When spinel magnesium chromite is calculated with r²SCAN+U, the computed direct band gap is 3.25 eV. Experimentally, MgCr2O4 (Fd-3m) has a band gap of 2.98 eV (nanostructure).

When Sr3Mg8Sc(PO4)8 (P3) is calculated with PBE0, the computed direct band gap is 1.84 eV, the mass per unit volume is 2.97 g/cm³ and the energy relative to competing phases is 50 meV/atom.

We ran r²SCAN+rVV10 on ScInTe₃ (Cmc2₁) and found that its computed direct band gap is 0.85 eV.

When SrWN₃ (P1) is calculated with HSE06, the computed direct band gap is 2.22 eV and the computed energy gap including spin-orbit interaction is 1.92 eV.

When ZnAlAsSe (Pmn2₁) is calculated with HSE06, the computed direct band gap is 2.42 eV, the mass per unit volume is 4.44 g/cm³ and the energy relative to competing phases is 5 meV/atom.

We ran HSE06 on Ba₂TiS₄ (Pnma) and found that its computed direct band gap is 2.98 eV and its computed energy gap including spin-orbit interaction is 2.98 eV.

When Cu2CdGeTe2S2 (C2) is calculated with HSE06, the computed direct band gap is 1.09 eV and the computed energy gap including spin-orbit interaction is 1.01 eV.

We ran HSE06 on lithium orthotantalate (Li₃TaO₄) (P2/c) and found that its computed direct band gap is 6.32 eV. Measurements on Li3TaO4 (alloy, Fm-3m) find a smallest direct gap of 4.95 eV (diffuse reflectance).

When tetradymite-type Bi₂Te₂Se (R3̄m) is calculated with HSE06, the computed direct band gap is 0.71 eV and the computed energy gap including spin-orbit interaction is 0.25 eV. In the lab, it shows a band gap of 0.3 eV and a band gap of 0.3 eV (kawazulite, rhombohedral tetradymite-type, single crystal, 295 K, infrared reflectance with Kramers-Kronig analysis).

When Pb3GeTe4 (Pm-3m) is calculated with HSE06, the computed direct band gap is 0.59 eV and the computed energy gap including spin-orbit interaction is 0.06 eV.

When wolframite-type nickel tungstate is calculated with HSE06, the computed direct band gap is 4.20 eV, the mass per unit volume is 7.94 g/cm³ and the energy relative to competing phases is -46 meV/atom. Experimentally, NiWO4 (P2/c) has a smallest direct gap of 3.0 eV (nanostructure, UV-Vis-NIR absorbance).

When AlTa₂O₆ (P4₂/mnm) is calculated with PBE0, the computed direct band gap is 2.29 eV, the computed energy gap including spin-orbit interaction is 2.18 eV, the mass per unit volume is 8.39 g/cm³ and the energy relative to competing phases is 44 meV/atom.

When KSnO₂ (P1̄) is calculated with HSE06, the computed direct band gap is 3.82 eV and the computed energy gap including spin-orbit interaction is 3.61 eV.

We ran HSE06 on CsK(ClO₄)₂ (P2₁/m) and found that its computed direct band gap is 7.73 eV.

When Th3P4-type hafnium(IV) nitride is calculated with HSE06, the computed direct band gap is 1.95 eV. Experiment gives it a band gap of 1.8 eV (cubic (c-Hf3N4)).

We ran HSE06 on Rb₃Y(BO₃)₂ (Pnnm) and found that its computed direct band gap is 4.75 eV.